When diamond cubic Si (Fd-3m) is calculated with LAK, the V/N is 20.4 Å^3/atom. Experimentally, Si (Fd-3m) has a volume of 20.02 Å³/atom (diffraction).
We ran r2SCAN on the (101) surface plane of Cu2Ca3O4Cl2 (I4/mmm, No. 139) (3.8 Å film) and found that its mean density of states in a window of roughly ±0.2 eV centred on EF is 0.284 states/eV per atom.
When HfZr2N3 (P-3m1) is calculated with PBEsol, the mean density of states in a window of roughly ±0.4 eV centred on EF is 0.308 states/eV per atom.
When the (010) surface plane of Ta2ZrC3 (Pmmn, No. 59) (9.1 Å film) is calculated with MACE-MPA-0 (machine-learned potential), the surface energy σ is 1.94 J m-2.
When Zn substituting for Cu in hcp Cu (P63/mmc) (under -1.2% of biaxial strain in the (0001) plane, 6.25% Zn) is calculated with LDA (VWN), the mean density of states in a window of roughly ±0.4 eV centred on EF is 0.311 states/eV per atom.
When Li3PSe3S (Cm) is calculated with HSE06, the theoretical E_gap is 3.08 eV.
When AuRbCl3 (C2/m, No. 12) is calculated with revTPSS, the theoretical E_gap is 0.83 eV.
When the (110) surface plane of SiO2 (I-4, No. 82) (12.5 Å film) is calculated with r2SCAN (remark: doubtful: it includes the strain energy of another functional's geometry), the surface energy σ is 1.78 J m-2. Measurements on SiO2 (phase not stated) find a mean surface energy of 0.3 J/m².
When a (010) film of Ni4GeSi (about 10 Å thick (on the ordered crystal's own axes), with Sn for the outermost Ge) is calculated with LDA, the WF is 4.73 eV.
We ran RPBE on the (100) surface plane of Fe2BaS4 (I4/m, No. 87) (10.9 Å film) (remark: doubtful) and found that its mean density of states in a window of roughly ±0.2 eV centred on EF is 0.872 states/eV per atom.
We ran PBEsol on the (100) surface plane of Au4NI (I-4m2, No. 119) (10.8 Å film) and found that its surface energy σ is 0.60 J m-2.
When a sheet of BiSbTe3 (under +0.8% of biaxial strain in its plane) is calculated with r²SCAN+D3(BJ) (remark: doubtful), the electron affinity χ is 4.36 eV.
When ZrWN2 (P-6m2) is calculated with BLYP, the mean density of states in a window of roughly ±0.2 eV centred on EF is 0.394 states/eV per atom and the Fermi velocity averaged over the Fermi surface is 5.883 10⁵ m/s.
We ran r2SCAN on the (110) surface plane of AuScGe (F-43m, No. 216) (8.9 Å film) (remark: doubtful: it includes the strain energy of another functional's geometry) and found that its surface energy σ is 1.56 J m-2.
We ran PBEsol on a neutral Al-on-In antisite (Al(In)) (site 3 of 3) in In3AlP2As2 (Pm, No. 6) (32-atom cell) and found that its mean outward displacement of first-shell atoms from the defect site is -0.139 Å and its largest atomic shift in the host crystal is 0.141 Å.
When the (110) surface plane of diamond-cubic Ge (Fd-3m, No. 227) (6.1 Å film, hydrogen-capped) is calculated with PBE, the electron affinity χ is 3.56 eV.
When a neutral missing Te atom (V(Te)) (site 2 of 2) in Ge7SeTe6 (R3, No. 146) (28-atom cell, from the pure elements) is calculated with AM05 (remark: doubtful: it includes the strain energy of another functional's geometry), the defect formation energy is 1.70 eV.
We ran PBEsol on Cs2AgBiI4Br2 (I4/mmm) and found that its harmonic average of the effective mass of holes over crystal directions is 0.306 m₀, its maximum zone-centre vibrational frequency of the computational cell is 152.0 cm-1, its polycrystalline shear modulus in the Voigt-Reuss-Hill approximation is 8.89 GPa, its isotropic Young's modulus in the Voigt–Reuss–Hill (VRH) scheme is 23.70 GPa, its Poisson's ratio (Voigt–Reuss–Hill average) is 0.333 and its polycrystalline longitudinal sound velocity is 2.615 km s⁻¹.
We ran PBEsol on the (001) surface plane of rocksalt ScN (Fm-3m, No. 225) (13.4 Å film) and found that its mean distance to the closest neighbouring atom is 2.191 Å, its separation of the film's two opposite outermost atomic planes is 11.06 Å and its shortest interatomic distance d_min is 2.162 Å.
When Sr2PdO3 (Immm) is calculated with r2SCAN, the V/N is 15.1 Å^3/atom. Experiment gives it a volume of 15.10 Å³/atom (diffraction).
When Co2Ni2AsP3 (Pmm2) is calculated with PET-OMat-S (machine-learned potential) (remark: doubtful: the cell and its end members may not have kept one structure), the energy of mixing ΔE_mix (reference states: CoNiAs2 and CoNiP2, both in space group Pmma) is 8.428 meV atom⁻¹.
We ran LDA on the (100) surface plane of Cr3GeN (P-42_1m, No. 113) (7.9 Å film) (remark: doubtful) and found that its WF is 3.59 eV.
We ran PBEsol on a neutral Au-on-Zn antisite in AuLiZn2 (Fm-3m) (32-atom cell) and found that its mean density of states in a window of roughly ±0.4 eV centred on EF is 0.251 states/eV per atom.
When Sc3AlN4 (Pm-3m) is calculated with r2SCAN, the V/N is 10.8 Å^3/atom.